Calculated properties

rVV10 gives SbTe in No. 139 (remark: without LO-TO splitting) a highest zone-center phonon of 130 cm⁻¹. PET-MAD-S 1.6 (machine-learned potential) gives CaPdTe in No. 187 (remark: without LO-TO splitting) a highest zone-center phonon of 195 cm⁻¹. DFT-r2SCAN predicts that InGa2Al3As4Sb2 in Cm (+3% uniaxial strain along [100], other dimensions held) (remark: without LO-TO splitting) has a highest zone-center phonon of 345 cm⁻¹. DFT-r2SCAN gives AgCuGa2O4 in P-6m2 (remark: without LO-TO splitting) a highest zone-center phonon of 741 cm⁻¹. DFT-r2SCAN predicts that WNiCu2 in P4mm (remark: without LO-TO splitting) has a highest zone-center phonon of 266 cm⁻¹. PET-OMAD-S (machine-learned potential) predicts that SrIn5 in No. 191 (remark: without LO-TO splitting) has a highest zone-center phonon of 131 cm⁻¹. DFT-r2SCAN gives L12 TaRh3 (-1.2% axial strain in the [110] direction) (remark: without LO-TO splitting) a highest zone-center phonon of 240 cm⁻¹. DFT-r2SCAN predicts that wolframite-type gallium orthotantalate (-0.5% axial strain in the [100] direction) (remark: without LO-TO splitting) has a highest zone-center phonon of 843 cm⁻¹. SevenNet-0 (machine-learned potential) predicts that Sr2LaNbO6 in C2/m (remark: without LO-TO splitting) has a highest zone-center phonon of 710 cm⁻¹. MACE-MPA-0 (machine-learned potential) predicts that Sc2Ru2Al in No. 71 (with the lattice vectors of Sc2Co2Al) (remark: without LO-TO splitting) has a highest zone-center phonon of 452 cm⁻¹. DFT-r2SCAN gives CsKPdC2 in No. 156 (remark: without LO-TO splitting) a highest zone-center phonon of 1862 cm⁻¹. DFT-PBEsol gives SrCaIr2Fe2Si4 in No. 21 (remark: without LO-TO splitting) a highest zone-center phonon of 447 cm⁻¹. DFT-HSE06 predicts that CsCl-type CoSi in Pm-3m (remark: without LO-TO splitting) has a highest zone-center phonon of 279 cm⁻¹. In experiments on CoSi (B20 cubic, P213), the highest zone-centre phonon is 423.4 cm⁻¹ (single crystal, 40 K, inelastic neutron scattering). DFT-PBEsol gives CdZn4SSe4 in No. 160 (remark: without LO-TO splitting) a highest zone-center phonon of 314 cm⁻¹. DFT-r2SCAN gives CdHfN2 in No. 166 ((0001)-plane biaxial strain: +1.6%, cell clamped out of plane) (remark: without LO-TO splitting) a highest zone-center phonon of 590 cm⁻¹. rVV10 predicts that Hf2ZrSeTe5 in No. 156 (under 8 GPa) (remark: without LO-TO splitting) has a highest zone-center phonon of 245 cm⁻¹.